First-principles data

Calculations on ordered Ir3In0.5Al0.5 [P4/mmm, No. 123] with DFT (PBEsol) yield a volume of 14.6 Å³/atom.
With rVV10, we obtain for C20H14S2 [P21/c, No. 14] a volume of 9.8 Å³/atom. Experimentally, it has a volume of 10.11 Å³/atom (93 K, diffraction).
Calculations on Pu2SOH2 [P-4m2, No. 115] with DFT (r2SCAN) yield a volume of 16.4 Å³/atom.
With PET-OMat-S+D3(BJ) (machine-learned potential), we obtain for Ba2MgMoO6 [Fm-3m] a volume of 13.4 Å³/atom.
With DFT (LDA), we obtain for CSe2 [P42/mnm, No. 136] (under 3 GPa pressure) a volume of 22.1 Å³/atom.
With DFT (PBEsol), we obtain for Sn3Pb3S2Te4 [Pm] (+0.5% uniaxial strain along [100]) a volume of 29.8 Å³/atom.
Calculations on PdNi4In [P-6m2, No. 187] with DFT (PBEsol) yield a volume of 12.8 Å³/atom.
With DFT (PBEsol), we obtain for ordered Cs2Na0.5Li0.5BP2 [Cm, No. 8] a volume of 29.5 Å³/atom.
Calculations on ScIrRh2 [P4/mmm, No. 123] with DFT (PBEsol) yield a volume of 14.6 Å³/atom.
With PBE+U, we obtain for Ni2Mn3GaO8 [P2/c, No. 13] a volume of 11.1 Å³/atom.
With DFT (r2SCAN), we obtain for Cu8Ge [I4/mmm, No. 139] (-1% biaxial strain parallel to (001)) a volume of 11.8 Å³/atom.
With DFT (PBEsol), we obtain for BeCd5S6 [P3m1, No. 156] a volume of 23.1 Å³/atom.
Calculations on Pd7Al [I4/mmm, No. 139] with MACE-MPA-0 (machine-learned potential) yield a volume of 15.2 Å³/atom.
Calculations on PtCo3Ni [R3m, No. 160] with HSEsol (remark: doubtful: the cell isn't fully relaxed) yield a volume of 12.3 Å³/atom.
With DFT (r2SCAN), we obtain for LuGaH4F2 [I4/mmm, No. 139] a volume of 14.4 Å³/atom.
Calculations on TiTe3 [P4/mmm, No. 123] with DFT (PBEsol) yield a volume of 27.4 Å³/atom.
With DFT (PBEsol), we obtain for Hf2TaC2N [Imm2, No. 44] a volume of 11.5 Å³/atom.
With vdW-DF-cx, we obtain for delafossite ScCuO2 [R-3m] a volume of 12.7 Å³/atom. Experiment gives it a volume of 12.75 Å³/atom (diffraction).
Calculations on CaSiCl6 [Fm-3m] with PET-MAD-S 1.6 (machine-learned potential) yield a volume of 30.2 Å³/atom.
With MACE-MPA-0 (machine-learned potential), we obtain for MnCoZn6 [Fm-3m, No. 225] a volume of 13.5 Å³/atom.
Calculations on Cr4AgZnTe8 [F-43m, No. 216] with DFT (PBEsol) yield a volume of 25.5 Å³/atom.
Calculations on ordered HgSn0.5Ge0.5Sb1.5P0.5 [P1, No. 1] (under 4 GPa pressure) with DFT (r2SCAN) yield a volume of 28.5 Å³/atom.
Calculations on Ru3Pd3Al5Sn [Cmm2, No. 35] (+0.5% biaxial strain parallel to (001)) with DFT (r2SCAN) yield a volume of 14.3 Å³/atom.
With EAM (force field), we obtain for Cu3Co4Ni5 [Pmm2] (at 20 GPa) a volume of 10.2 Å³/atom.